First-principles data

formula	symmetry	case	functional	remark	calculated band gap Eg [eV]	experimental value
Al5Cu4Rh	-	(110) film, about 9 Å thick ({310} on the underlying cubic axes), with Ni for the outermost Cu	HSE06	-	0.00	-
Fe2BiSbO8	Immm	-	r2SCAN+rVV10	not the ground state	0.00	-
FeCoSi	Pnma	-	HISS	-	0.00	-
BiIn4	C2/m, #12	-	HSE06	-	0.00	-
MgO4Sn3	C2/m, #12	sheet, 1 layer	HSEsol	-	3.11	-
Co3FeGa2	P4/mmm, #123	(1 1 0) face, 4.0 Å film	HSE06	-	0.00	-
Sr3GeO	Pnma	(100) surface, 7.1 Å film	HISS+SOC	-	0.39	-
Rh2SnY3	-	(101) film, about 10 Å thick (on the ordered crystal's own axes), with Ir for the outermost Rh	mBEEF	-	0.00	-
InP	P42/mnm	(100) surface, 7.2 Å film	HSE06	-	1.91	bulk InP (phase not stated): band gap = 1.42 eV (direct, at low temperature)
AuBa	Pnma, #62	-	HSE06	-	0.00	-
Ag2BaGaSn	P4/nmm, #129	(1 0 0) face, 7.1 Å film	vdW-DF3-opt2	-	0.00	-
Ag3Al	P-6m2, #187	(11-20) face, 5.8 Å film	HSE06	-	0.00	-
Br3ClMgRb2	Immm, #71	(1 0 0) face, 5.0 Å film	HSE06	-	4.88	-
YPd5Al2	I4/mmm	(100) surface, 6.1 Å film	BEEF-vdW	-	0.00	-
ordered Hg0.4Zn0.6Te	R3m, #160	-	HSE06	-	0.94	-
ordered Bi2S1.5Te1.5	Cm, #8	-	r2SCAN50	-	2.22	Bi2S1.5Te1.5 (alloy, R-3m): band gap = 0.2 eV (ARPES at 10-80 K)